At the HSE06 level, Sn7C3 in Imm2, orthorhombic shows a calculated band gap of 0.00 eV. At the TASK level, CsGaSe2 in C2, monoclinic shows a mean electron effective mass of 1.34 m_e. According to DD-r2SCANH, KAg3ZrSe4 in P-43m, cubic has a calculated band gap of 2.75 eV. At the LDA level, Ti3MoCN3 in Pmm2, orthorhombic shows a density of states within about 0.2 eV of the Fermi level of 0.433 states/eV per atom. According to r2SCAN, Zr2MoAu in P4/mmm, tetragonal (+2.25% [100]/[001] shear strain) has a mean distance to the nearest neighbour of 2.869 Å, a shortest distance from Zr to its first shell of neighbours of 2.836 Å and a longest distance from Zr to its first shell of neighbours of 3.479 Å. According to HSE12s, wurtzite MgTe in P63mc has a volume of 33.5 Å³/atom. In experiments on it, the volume is 33.00 Å³/atom (diffraction). According to MS-B86bl, BaCd2AuZn in I4mm (remark: doubtful: it includes the strain energy of another functional's geometry) has a formation energy of -0.39 eV/atom. According to PBEsol, Y2Au2Te in Amm2, orthorhombic (remark: doubtful) has a lattice constant a of 7.136 Å, a lattice constant b of 4.561 Å and a lattice constant c of 7.902 Å. At the HSE06 level, InGa3P3As in R3m (-1.5% biaxial strain in the (0001) plane) shows a calculated smallest direct gap of 1.191 eV, an energy relative to the unstrained cell of 5.553 meV/atom and a mean in-plane stress, positive in tension of -2.723 GPa. According to optPBE-vdW, FeRh3Al2 in P4/mmm (+3% uniaxial strain along [100]) has a net magnetic moment of 0.68 μB/atom. According to LDA, TlAlS2 in I-4m2, tetragonal (remark: doubtful: it includes the strain energy of another functional's geometry) has a formation energy of -0.88 eV/atom. According to r2SCAN, SrSnO3 (strontium tin oxide) in C2/m, monoclinic has a mean distance from the Sr site to its 6 nearest neighbours of 2.535 Å. According to r2SCAN, MgIn5O8 in F-43m, cubic has a volume of 13.5 Å³/atom. According to LDA, NbBS in R-3m (on the lattice of NbBSe) has a density of states within about 0.2 eV of the Fermi level of 0.195 states/eV per atom. According to PET-OMat-S (machine-learned potential), GaAl2BP4 in R3m (+2.4% biaxial strain in the (0001) plane) has a volume of 19.2 Å³/atom. According to PBEsol, Al3SbS4Se2 in Cm, monoclinic has a bulk modulus of 24 GPa. At the WC level, NbAuAl in P-6m2 shows a formation energy of -0.28 eV/atom. According to r2SCAN, chalcopyrite CuGaSe2 in I-42d (at 1 GPa) has a lattice constant a of 5.584 Å, a lattice constant c of 11.05 Å, a density of 5.612 g/cm³, a mean distance to the nearest neighbour of 2.403 Å, a shortest distance from Cu to its first shell of neighbours of 2.397 Å and a longest distance from Cu to its first shell of neighbours of 2.397 Å. When CuGaSe2 (chalcopyrite, I-42d) at ambient pressure is measured, the density is 5.56 g/cm³. When CuGaSe2 (I-42d) at ambient pressure is measured, a = 5.612 Å. According to PBEsol, ordered Mg0.5Hg0.5S in I4_1/amd, tetragonal has a volume of 19.2 Å³/atom. At the PET-MAD-S 1.6 (machine-learned potential) level, Sn2CdS2Se in P3m1, trigonal shows a bulk modulus of 55 GPa. At the PBEsol level, Ba4ClF7 in Pm shows a formation energy of -3.66 eV/atom. According to PBEsol, TiPtGe in P-62m has a lowest optical phonon at the zone centre (negative if imaginary) of 45.34 cm⁻¹. According to SevenNet-l3i5 (machine-learned potential), Fe8CoNi3 in C2/m, monoclinic has a bulk modulus of 156 GPa. At the r2SCAN level, AcLuO2Se in C2/m, monoclinic shows a static dielectric constant of 14.4.